r2SCAN+rVV10 gives Lu2CCl2 [R-3m, no. 166] a volume of 20 Å³/atom. r2SCAN meta-GGA gives V6Al2C [Immm, no. 71] a volume of 13 Å³/atom. r2SCAN+rVV10 predicts that Pd(O2)F2 [P-1, no. 2] has a volume of 12 Å³/atom. Experiment gives Bi4Ti3O12 (Fmmm) a volume of 12.97 Å³/atom (diffraction). r2SCAN meta-GGA gives Bi4Ti3O12 [Pc] a volume of 13 Å³/atom. r2SCAN+U gives CaV(PO4)2 [C2/m, no. 12] a volume of 12 Å³/atom. When AgInS2 (R-3m) is measured, the volume is 19.76 Å³/atom (diffraction). r2SCAN meta-GGA gives AgInS2 [R-3m, no. 166] a volume of 20 Å³/atom. In experiments on Sr2ZnGe2O7 (P-421m), the volume is 14.75 Å³/atom (diffraction). r2SCAN meta-GGA gives Sr2ZnGe2O7 melilite a volume of 15 Å³/atom. r2SCAN+rVV10 gives ScI3 [R-3, no. 148] a volume of 38 Å³/atom. As measured, Ca(SCN)2 (C2/c) has a volume of 17.37 Å³/atom (diffraction). r2SCAN meta-GGA predicts that Ca(SCN)2 [C2/c] has a volume of 17 Å³/atom. r2SCAN+U gives Ba3Bi2FeO9 [P-3m1] a volume of 15 Å³/atom. r2SCAN+rVV10 predicts that Ba(AsF6)2 [P1, no. 1] has a volume of 14 Å³/atom. In the lab, In2Te5 (C2/c) shows a volume of 35.19 Å³/atom (diffraction). r2SCAN+rVV10 predicts that In2Te5 [I4/m] has a volume of 34 Å³/atom. In experiments on Ba2CdS3 (Pnma), the volume is 27.77 Å³/atom (diffraction). r2SCAN+rVV10 predicts that Ba2CdS3 [Pnma, no. 62] has a volume of 28 Å³/atom. r2SCAN+U predicts that Gd5Mo2O12 [P1, no. 1] has a volume of 14 Å³/atom. Measurements on K3B6O10Br (R3m) find a volume of 13.08 Å³/atom (293 K, diffraction). r2SCAN meta-GGA gives K3B6O10Br [R3m] a volume of 13 Å³/atom. r2SCAN meta-GGA predicts that CdBeS2 [I-42d, no. 122] has a volume of 19 Å³/atom.